Simulation summary

compound & symmetry & case & theory & remark & result & expt. \\
\hline
manganese zinc tungsten oxide (MnZn2WO6) & R3 & Bi_Mn center, site fraction 1/4 & r²SCAN & not the ground state & calculated widest gap near the Fermi level 1.161 eV; calculated gap between filled and empty levels 0.000 eV & - \\
chalcopyrite AgAlSe2 & - & vanadium-for-Ag substitution, V doping level: 25% & r²SCAN & - & calculated widest gap near the Fermi level 1.084 eV; calculated gap between filled and empty levels 0.000 eV & undoped AgAlSe2 (I-42d): band gap 2.55 eV \\
Mg2GeO4 & Fd-3m & Pd substituting for Ge, 1 in 8 & HSE06 & - & calculated widest gap near the Fermi level 2.155 eV; calculated gap between filled and empty levels 1.289 eV; net spin moment of the cell 2 μB; largest spin moment on one atom 1.023 μB & Mg2GeO4 (spinel, Fd-3m): optical gap 5.1 eV (film, spectroscopic ellipsometry) \\
benitoite-type BaSi4O9 & - & Sb_Si center (6-fold site), site fraction 1/8 & DD-RSH-CAM & - & calculated widest gap near the Fermi level 3.714 eV; calculated gap between filled and empty levels 3.035 eV; net spin moment of the cell 1 μB; largest spin moment on one atom 0.411 μB & - \\
La4N2Se3 & C2/c & Ge_N center, Ge doping level: 25% & rev-vdW-DF2 & - & calculated widest gap near the Fermi level 0.670 eV; calculated gap between filled and empty levels 0.000 eV & - \\
Sc5Al3N8 & P4mm & neutral Sc vacancy (site 3 of 4), 32-atom cell & RS-DDH & - & calculated widest gap near the Fermi level 0.729 eV; calculated gap between filled and empty levels 0.000 eV & - \\
Ba2SrTeO6 & R-3 & Na_Ba center, site fraction 1/8 & WC & - & calculated widest gap near the Fermi level 3.345 eV; calculated gap between filled and empty levels 0.000 eV & - \\
potassium sodium vanadium oxide (KNa2VO4) & I-42m & Ba_Na center, site fraction 1/8 & r²SCAN & - & calculated widest gap near the Fermi level 4.028 eV; calculated gap between filled and empty levels 0.000 eV & - \\
HfAuAl & F-43m & neutral Hf-on-Al antisite, 48-atom cell & AM05 & - & calculated widest gap near the Fermi level 0.320 eV; calculated gap between filled and empty levels 0.000 eV & - \\
ZrS2I2 & - & Br_I center in a sheet, site fraction 1/12 & HSE06 & - & calculated widest gap near the Fermi level 2.401 eV; calculated gap between filled and empty levels 2.401 eV & - \\
BaCoSe2O8 & R-3 & - & r2SCANh & - & calculated widest gap near the Fermi level 3.412 eV; calculated gap between filled and empty levels 3.412 eV; largest spin moment on one atom 2.707 μB & - \\
In4Al3AsSb6 & P1 & - & r2SCAN+D4 & - & calculated widest gap near the Fermi level 0.674 eV; calculated gap between filled and empty levels 0.674 eV & - \\
In3Al4P2As5 & Cm & neutral P_As center (site 4 of 5), 42 atoms per supercell & LDA & - & calculated widest gap near the Fermi level 0.949 eV; calculated gap between filled and empty levels 0.949 eV & - \\
Ca2ZnO3 & Immm & neutral O vacancy (site 2 of 2), 30-atom cell & PBEsol & - & calculated widest gap near the Fermi level 1.792 eV; calculated gap between filled and empty levels 1.792 eV & - \\
Ti3SiO8 & P2/m & neutral Ti_Si center, 48 atoms per supercell & r2SCAN+D3(BJ) & - & calculated widest gap near the Fermi level 2.039 eV; calculated gap between filled and empty levels 2.039 eV & - \\
AgBC4N4 & P-43m & Cu_Ag center, site fraction 1/4 & HSEsol & - & calculated widest gap near the Fermi level 5.012 eV; calculated gap between filled and empty levels 5.012 eV & - \\